First-principles data

Compound	Symmetry	Case	Functional	Remark	Result	expt.
copper zinc tin sulfide	P-42c	-	r2SCAN	without LO-TO splitting	highest phonon wavenumber at q = 0 (without LO–TO splitting) 357 cm^-1	Cu2ZnSnS4 (I-4): highest zone-centre phonon 352 cm⁻¹ (single crystal, polarised Raman scattering)
CsCl-type TiRu	-	-	OFR2	-	DOS within ~0.2 eV of EF 0.233 states/eV per atom; avg. Fermi velocity vF 7.243 10⁵ m/s	-
InAl3PSb3	R3m	-	mBEEF	-	average volume per atom 28.2 Å^3/atom	-
LaYGa2Al2	P-3m1	-	HSE06	doubtful: it includes the strain energy of another functional's geometry	formation energy per atom -0.68 eV per atom	-
Pb2MgS2Se	P-3m1	-	PET-OMAD-S (machine-learned potential)	-	bulk modulus K 58 GPa	-
NiCu3Al2	Cmmm	-	HSE06	-	lowest zone-center optical phonon frequency (negative if imaginary) 133.0 cm^-1	-
Na2ScInCl6	R3	-	r2SCAN	-	average volume per atom 27.0 Å^3/atom	-
PNO	Cc	+3% (001) biaxial strain	vdW-DF-C09	-	strain energy 4.190 meV/atom; ⟨σ∥⟩ (tension positive) 1.892 GPa	-
Ta4AlW5	P4/mmm	+1% (001) biaxial strain	r2SCAN	without LO-TO splitting	highest phonon wavenumber at q = 0 (without LO–TO splitting) 345 cm^-1	-
SrPbHf2O6	Imm2	-	r2SCAN+rVV10	-	hole effective mass (harmonic mean over directions) 1.793 m₀	-
rocksaline MgMoN2	-	-	vdW-DF-C09	-	average volume per atom 9.7 Å^3/atom	volume 9.68 Å³/atom (298 K, diffraction)
LaIr2Zn2B	P4/mmm	-	HSE06	-	formation energy per atom -0.67 eV per atom	-